Simulation summary

Calculations on ordered PtSe₁.₅S₀.₅ (P3̄m1, no. 164) with r2SCAN+D3(BJ) yield a calculated band gap Eg of 0.00 eV.

Calculations on the (10-10) surface of Y3AuAl3Ge2 (P-62m) (6.0 Å film) with r2SCAN yield a calculated band gap Eg of 0.00 eV.

Calculations on a (110) film of Ca2Sn2AsP (about 12 Å thick, with Y for the outermost Ca) with HSE06 yield a calculated band gap Eg of 0.00 eV.

Calculations on RbSr₂TaO₅ (010) (Immm, no. 71) (12.5 Å thick) with HSE06 yield a calculated band gap Eg of 3.09 eV.

Calculations on GeO₂ (010) (Pna2₁, no. 33) (10.8 Å thick) with BEEF-vdW yield a calculated band gap Eg of 2.36 eV. In experiments on bulk GeO2 (rutile, P42/mnm), the band gap is 4.68 eV (10 K, optical absorption).

With HISS, we obtain for Sc₂Zr₃N₄ (P3̄m1, no. 164) a calculated band gap Eg of 0.00 eV.

With BEEF-vdW, we obtain for Ti₅Si (101̄0) (R32, no. 155) (7.2 Å thick) a calculated band gap Eg of 0.00 eV.

With HSE06+D3(BJ), we obtain for Bi4TeSeS (P21/m) a calculated band gap Eg of 0.00 eV.

Calculations on the (001) surface of Ag2Te3 (Immm) (9.9 Å film) with HSE06 yield a calculated band gap Eg of 0.00 eV.

With HSE06+D3, we obtain for CuBiSeTe (R-3m) a calculated band gap Eg of 0.96 eV.

With r2SCAN+rVV10, we obtain for the (010) surface of Ga3NP2 (Imm2) (10.9 Å film) a calculated band gap Eg of 0.72 eV.

Calculations on the (11-20) surface of LiSrZnF6 (P312) (5.1 Å film) with HSE12s yield a calculated band gap Eg of 0.00 eV.

With PBE0@PBE, we obtain for AlAs (110) (12.1 Å thick) a calculated band gap Eg of 2.33 eV. As measured, bulk AlAs (F-43m) has a band gap of 2.15 eV (300 K).

With HSE06, we obtain for AgCuS (Pnma, no. 62) (remark: doubtful) a calculated band gap Eg of 1.20 eV. In the lab, AgCuS (room-temperature orthorhombic (beta), Cmc21) shows a band gap of 1.25 eV (powder, 300 K, diffuse reflectance).

Calculations on VPdAu (C2/c, no. 15) with HISS yield a calculated band gap Eg of 0.00 eV.

Calculations on Fe2RuIr8 (C2/m) with r2SCAN (remark: not the ground state) yield a calculated band gap Eg of 0.00 eV.